sodium nickel palladium fluoride (Na2NiPdF6) in P21/c by r2SCAN+U => cell volume per atom 12.2 Å3/atom
barium bismuth fluoride (BaBiF6) in P-1 by r2SCAN+rVV10 => E_form -3.06 eV atom⁻¹
CaY4ON4 in I4/mmm by DFT (r2SCAN) => crystal density 5.35 g/cm³, energy above the lowest-energy combination of other phases 18 meV atom⁻¹, cohesive energy Ec 6.25 eV atom⁻¹
PdTeBrCl in P-1 by r2SCAN+rVV10 => total magnetic moment per atom 0.00 μB/atom
zinc scandium nitride (Zn3ScN3) in P63/mmc by hybrid DFT (HSE06) => total magnetic moment per atom 0.00 μB/atom
silver calcium yttrium telluride (AgCaYTe3) in R3m by DFT (r2SCAN) => total magnetic moment per atom 0.00 μB/atom
rubidium chromium chloride (RbCrCl3) in P4/mbm by r2SCAN+U => E_form -1.74 eV atom⁻¹
MnBi intermetallic in P4/nmm by r2SCAN+rVV10 => largest site-resolved magnetic moment 4.21 Bohr magnetons, saturation magnetization 0.82 T, abs(P(EF)) 100 %, lowest energy among non-FM spin configurations, referenced to FM 10 meV per magnetic atom; vs observed: MnBi (P63/mmc): ordered moment 3.5 μB (single crystal, for Mn, 300 K, single-crystal neutron diffraction), saturation magnetisation 0.78 T (anisotropic permanent magnet sample)
Heusler ScNi2Ga by DFT (r2SCAN) => bulk elastic modulus 147 GPa
half-Heusler MnIrSb by DFT (r2SCAN) => crystal density 10.69 g/cm³, energy above the lowest-energy combination of other phases 27 meV atom⁻¹, cohesive energy Ec 4.69 eV atom⁻¹, Fermi-level density of states 0.45 per eV per atom
beryllium iron fluoride (Be2FeF7) in Cmmm by r2SCAN+U => total magnetic moment per atom 0.00 μB/atom
LiAlTiO4 in Pmc21 by r2SCAN+rVV10 => shear modulus 88.2 GPa, modulus of elasticity in tension 228 GPa